Computed values

At the LDA level, Ca1 Fe1 Pt1 Si2 [I-4m2, no. 119] shows a volume of 15.5 Å³/atom.
According to SevenNet-l3i5 (machine-learned potential), CrSbF6 [R-3] has a volume of 15.9 Å³/atom.
At the HSE06 level, Al6 Co3 Pt1 Ru2 [P4/mmm, no. 123] (remark: doubtful) shows a volume of 12.9 Å³/atom.
According to HSE06, stannite-type CuMn₂InSe₄ [I-42m, no. 121] (uniaxial strain ε = -1% along [110]) has a volume of 25.2 Å³/atom.
At the PET-OMAD-S (machine-learned potential) level, copper zinc germanium selenide [I-4, no. 82] shows a volume of 21.4 Å³/atom. In the lab, Cu2ZnGeSe4 (I-42m) shows a volume of 21.73 Å³/atom (diffraction).
At the MACE-MPA-0 (machine-learned potential) level, Sr4N2BrI [R-3m] shows a volume of 26.1 Å³/atom.
According to HSE12s, In2 Ni5 [Cccm, no. 66] ((001) in-plane biaxial strain of +3%) has a volume of 13.7 Å³/atom.
At the r2SCAN level, Ni2 Pd1 Pt1 [R-3m, no. 166] (FM ordering) shows a volume of 13.2 Å³/atom.